monoclinic SrLa2TiO6 in C2/m / HSE06 / theoretical minimum direct band gap: 4.880 eV
tetragonal ordered GaP0.8Sb0.2 in I-4, in the In5P4Sb lattice / HSE06 / theoretical minimum direct band gap: 0.324 eV
KAgF2 in P63/mmc, -1.5% biaxial strain in the (11-20) plane / PBEsol / theoretical minimum direct band gap: 1.929 eV
tetragonal SrCuSF in P4/nmm / HSE06 / theoretical minimum direct band gap: 2.904 eV; vs expt.: band gap 3.1 eV
ScIn2AlN4 in R3m / DD-RSH-CAM / theoretical minimum direct band gap: 2.892 eV
SrC2-II / sX-LDA / theoretical minimum direct band gap: 3.381 eV
trigonal B3PAsSb in P3m1, under biaxial strain of -0.75% in the (0001) plane / HSE06 / theoretical minimum direct band gap: 2.445 eV / energy difference ΔE with respect to the unstrained lattice: 1.870 meV atom⁻¹ / avg. in-plane stress (+ = tension): -2.745 GPa
MgSiO3 post-perovskite in Cmcm, +2% [010] uniaxial strain, lateral dimensions fixed / HSE06 / theoretical minimum direct band gap: 6.749 eV; vs expt.: unstrained MgSiO3 (enstatite, Pbca): band gap 8.8 eV (300 K, normal-incidence specular reflectance)
orthorhombic B5N3PAs in Imm2, under +0.75% shear between [001] and [100] / GW (G₀W₀@HSE06) / theoretical minimum direct band gap: 1.606 eV
orthorhombic ScPb2TaO6 in Amm2 / HSE06 / theoretical minimum direct band gap: 3.968 eV
monoclinic Sr2P2O7 in C2/m / DD-RSH-CAM / theoretical minimum direct band gap: 9.598 eV
orthorhombic Ba5P4 in Cmce, under biaxial strain of -1.5% in the (001) plane / DD-r2SCANH / theoretical minimum direct band gap: 1.954 eV